Ti3Pt (Pm-3n): calculated and measured properties

### Volume
| source | value | notes |
|---|---|---|
| HSEsol+SOC | 15.32 Å³/atom | calculated |
| SevenNet-0 (machine-learned potential) | 16.02 Å³/atom | calculated |
| PBEsol | 15.43 Å³/atom | calculated |
| BLYP | 16.66 Å³/atom | calculated |
| EAM (force field) | 17.18 Å³/atom | calculated |
| r2SCAN | 15.87 Å³/atom | calculated |
| LDA | 15 Å³/atom | calculated |
| mBEEF | 15.61 Å³/atom | calculated |
| HSE06 | 15.72 Å³/atom | calculated |
| HISS | 15.64 Å³/atom | calculated |
| HSE03 | 15.76 Å³/atom | calculated |
| MEAM (force field) | 16.47 Å³/atom | calculated |
| PBE | 16.02 Å³/atom | calculated |
| optB86b-vdW | 15.69 Å³/atom | calculated |
| lab | 15.91 Å³/atom | diffraction |

### Band gap
| source | value | notes |
|---|---|---|
| RPBE | 0.00 eV | calculated |
| mBEEF | 0.00 eV | calculated |
| HSE06 | 0.00 eV | calculated |
| r2SCAN+SOC | 0.00 eV | calculated |
| r2SCAN | 0.00 eV | calculated |
| PBEsol | 0.00 eV | calculated |
| LDA | 0.00 eV | calculated |
| PBEsol+SOC | 0.00 eV | calculated |
| OFR2 | 0.00 eV | calculated |
| vdW-DF-cx | 0.00 eV | calculated |
| PBE | 0.00 eV | calculated |
| r2SCAN-L | 0.00 eV | calculated |
| BLYP | 0.00 eV | calculated |
| LAK | 0.00 eV | calculated |
| lab | 0 eV | A15, a metal, no gap |

### Lattice constant a
| source | value | notes |
|---|---|---|
| PBE | 5.042 Å | calculated |
| r2SCAN | 5.023 Å | calculated |
| PBEsol | 4.979 Å | calculated |
| lab | 5.03 Å | consensus of five earlier reports |
| lab | 5.033 Å | A15 |